Simulation summary

r²SCAN+rVV10 gives the (100) facet of monoclinic Th3Sn2N2 (space group No. 12) a surface formation energy of 1.4 J/m².

In the lab, NiCu2Zn (P4/mmm) shows a volume of 12.01 Å³/atom (diffraction). r2SCAN predicts that tetragonal NiCu2Zn (space group No. 123) has an average volume per atom of 11 A^3/atom.